Calculated properties

DFT-PBE predicts that rhombohedral NaLi4F5 [R-3m, no. 166] has a mean atomic volume of 9 Å³ per atom.

rigid-ion Morse (force field) gives rock-salt SrO [Fm-3m] (at 10 GPa) a mean atomic volume of 15 Å³ per atom. In experiments on SrO (Fm-3m) at ambient pressure, the volume is 17.01 Å³/atom (diffraction).

DFT-PBE gives cubic CsPbBr3 [Pm-3m] (+0.75% biaxial strain in the (001) plane) a mean atomic volume of 44 Å³ per atom. When unstrained CsPbBr3 (Pm-3m) is measured, the volume is 40.45 Å³/atom (diffraction).

DFT-PBE gives monoclinic WTa7C6Si2 [Cm, no. 8] (-0.8% uniaxial strain along [001]) a mean atomic volume of 13 Å³ per atom.

PET-OMat-S (machine-learned potential) predicts that monoclinic GeSi3C [Cm, no. 8] (+2% biaxial strain in the (001) plane) has a mean atomic volume of 17 Å³ per atom.

PBE+U gives ZrO2 [P42/nmc] a mean atomic volume of 12 Å³ per atom. In experiments on it, the volume is 11.16 Å³/atom (diffraction).

SevenNet-l3i5 (machine-learned potential) gives rutile niobium dioxide (at 2 GPa) a mean atomic volume of 12 Å³ per atom. In experiments on NbO2 (I41/a) at ambient pressure, the volume is 11.68 Å³/atom (diffraction).

DFT-PBEsol gives monoclinic InScN2 [C2/m, no. 12] (+1.6% biaxial strain in the (001) plane) a mean atomic volume of 12 Å³ per atom.

PET-OMat-S (machine-learned potential) predicts that rocksalt niobium(IV) carbide has a mean atomic volume of 11 Å³ per atom. As measured, it has a volume of 11.16 Å³/atom (diffraction).

DFT (r2SCAN) gives hcp Al [P63/mmc] (started as hcp) a mean atomic volume of 16 Å³ per atom. When Al (Fm-3m) is measured, the volume is 16.60 Å³/atom (diffraction).

DFT-PBE gives orthorhombic Ni6NbTa [Pmm2, no. 25] (+1.5% biaxial strain in the (100) plane) a mean atomic volume of 13 Å³ per atom.

PET-OMat-S (machine-learned potential) gives trigonal NbTiCrN3 [P3m1, no. 156] (-1% biaxial strain in the (11-20) plane) a mean atomic volume of 10 Å³ per atom.

DFT (LDA) gives tetragonal MgGe3O4 [P4mm, no. 99] a mean atomic volume of 14 Å³ per atom.

DFT-PBEsol predicts that PbFCl-type neodymium oxychloride has a mean atomic volume of 17 Å³ per atom. As measured, it has a volume of 18.25 Å³/atom (diffraction).

DFT-PBEsol predicts that theta-aluminium oxide (+1.6% biaxial strain in the (001) plane) has a mean atomic volume of 10 Å³ per atom. When unstrained Al2O3 (C2/m) is measured, the volume is 9.37 Å³/atom (diffraction).

GFN1-xTB (tight binding) gives orthorhombic GeSiC2 [Pmm2, no. 25] (remark: doubtful: it relaxed to a cell whose proportions differ from the given one's by over 8%) a mean atomic volume of 18 Å³ per atom.

GFN1-xTB (tight binding) predicts that zinc-blende SiGe [F-43m] has a mean atomic volume of 23 Å³ per atom.

PET-OMAD-S (machine-learned potential) predicts that tetragonal Ag13Mg3 [P4mm, no. 99] (-1% biaxial strain in the (001) plane) has a mean atomic volume of 17 Å³ per atom.

PBE+D3(BJ) gives CsCl-type cesium auride [Pm-3m, no. 221] a mean atomic volume of 35 Å³ per atom. As measured, it has a volume of 38.60 Å³/atom (293 K, diffraction).

PET-OMat-S (machine-learned potential) predicts that In3Al2As2Sb3 [Imm2] (-2% uniaxial strain along [001]) has a mean atomic volume of 31 Å³ per atom.

EAM (force field) predicts that Fe2Co3Pt [Cmmm] (+0.8% biaxial strain in the (100) plane) has a mean atomic volume of 12 Å³ per atom.

DFT-PBEsol gives tetragonal HfCuSrO4 [I4mm, no. 107] (at 5 GPa) a mean atomic volume of 12 Å³ per atom.

DFT (LDA) gives trigonal Mo2S2SeTe [P3m1, no. 156] a mean atomic volume of 19 Å³ per atom.

DFT-PBEsol predicts that trigonal AlBP2 [P3m1, no. 156] has a mean atomic volume of 16 Å³ per atom.